Task: estimate the r2SCAN result for monoclinic TaNbCN [Pm, monoclinic].
Answer: atomic volume 13.6 A^3/atom

Task: estimate the PBE result for trigonal ZrWAg2S4 [P3m1, trigonal] (at 1 GPa).
Answer: atomic volume 19.0 A^3/atom

Task: estimate the PBEsol result for rhombohedral B6P [R-3m, rhombohedral].
Answer: atomic volume 8.7 A^3/atom

Task: estimate the PBE+D3(BJ) result for rhombohedral BiSb3S6 [R3m, rhombohedral].
Answer: atomic volume 24.1 A^3/atom

Q: What does PBEsol give for orthorhombic SiO2 [Ima2, orthorhombic]?
A: The atomic volume is 18.2 A^3/atom.
When SiO2 (P3221) is measured, the volume is 12.57 Å³/atom (diffraction).

Task: estimate the PW91 result for cubic NbP [Fm-3m, cubic].
Answer: atomic volume 16.5 A^3/atom

Q: What does PET-OMAD-S (machine-learned potential) give for Mg4SeTe3 [Cm] (+3% biaxial strain in the (001) plane)?
A: The atomic volume is 32.1 A^3/atom.

Task: estimate the PBE+U result for hexagonal Ba3Fe2MoO9 [P63/mmc, hexagonal].
Answer: atomic volume 13.8 A^3/atom